At the MACE-MPA-0 (machine-learned potential) level, rhombohedral CsICl$_2$ (space group R$\bar{3}$m) shows a volume of 39.1 Å³/atom. Measurements on it find a volume of 35.27 Å³/atom (diffraction).

At the GGA-PBEsol level, Be2Zn2SeSTe2 (space group P3m1, trigonal) shows a volume of 21.6 Å³/atom.

At the PET-OMat-S (machine-learned potential) level, tetragonal ScInN$_2$ (space group P4/mmm) shows a volume of 12.3 Å³/atom.

According to PBE+D3(BJ), orthorhombic BiSbSe$_2$I$_2$ (space group Pmn2$_1$) has a volume of 31.3 Å³/atom.